First-principles data

Task: estimate the GGA-PBE result for rhombohedral Ba3Nb2S8 [#166].
Answer: volume per atom 28.6 A^3/atom

Q: What does r²SCAN give for orthorhombic CeIrSi [#62]?
A: The volume per atom is 18.5 A^3/atom.
As measured, CeIrSi (P213) has a volume of 20.75 Å³/atom (diffraction).

Task: estimate the r²SCAN result for orthorhombic Tm3Ir [#62].
Answer: volume per atom 25.2 A^3/atom

Task: estimate the r²SCAN result for MnNi6Ge4Si2 [P6/mmm].
Answer: volume per atom 12.6 A^3/atom

Task: estimate the r²SCAN result for trigonal LiNbN2 [#143].
Answer: volume per atom 11.3 A^3/atom

Task: estimate the r²SCAN result for Ag7O8 [Pm-3].
Answer: volume per atom 13.4 A^3/atom

Q: What does GGA-PBE give for orthorhombic triuranium disilicide (U3Si2) [#55]?
A: The volume per atom is 19.3 A^3/atom.

Q: What does r²SCAN give for triclinic Pd6As2Se11 [#1]?
A: The volume per atom is 25.1 A^3/atom.

Q: What does r²SCAN give for UOF2 [Cmcm]?
A: The volume per atom is 12.4 A^3/atom.

Q: What does r²SCAN+D4 give for Bi3Ga2Te3Cl9 [P3m1]?
A: The volume per atom is 33.5 A^3/atom.

Task: estimate the r²SCAN+rVV10 result for hexagonal CsBiTe2 [#194].
Answer: volume per atom 40.3 A^3/atom

Q: What does r²SCAN give for YMn2PdO6 [Cmmm]?
A: The volume per atom is 11.2 A^3/atom.

Task: estimate the r²SCAN+rVV10 result for trigonal InGeAsSe [#164].
Answer: volume per atom 26.7 A^3/atom

Task: estimate the r²SCAN+rVV10 result for monoclinic La2CuTcO6 [#14].
Answer: volume per atom 12.5 A^3/atom

Task: estimate the r²SCAN result for triclinic PbHfF7 [#1].
Answer: volume per atom 15.5 A^3/atom

Q: What does r²SCAN+U give for monoclinic Na4Mn2(P2O7)F6 [#13]?
A: The volume per atom is 12.1 A^3/atom.
Experimentally, it has a volume of 12.12 Å³/atom (100 K, diffraction).